Computed values

Within PBEsol, In4O4SSe (Pmmm) (-1% (001) biaxial strain) is found to have an energy relative to the unstrained cell of 2.358 meV/atom and a mean in-plane stress, positive in tension of -2.014 GPa.

Within r²SCAN+rVV10, GaAlAsSb (Pmm2) is found to have a calculated smallest direct gap of 0.653 eV.

Within PBEsol, a sheet of HfVS4 (+0.8% uniaxial strain in its plane, at right angles to a shortest lattice vector) is found to have a density of states within about 0.2 eV of the Fermi level of 0.461 states/eV per atom, a spin polarisation near the Fermi level of 79.80 %, a largest spin moment on one atom of 0.982 μB, an energy relative to the unstrained cell of 0.417 meV/atom and a uniaxial stress, positive in tension of 0.586 N/m.

baddeleyite-type HfO2 (+2.4% (001) biaxial strain) was studied in PBEsol, where its volume equals 11.6 Å³ per atom. In experiments on unstrained HfO2 (P21/c), the volume is 11.53 Å³/atom (diffraction).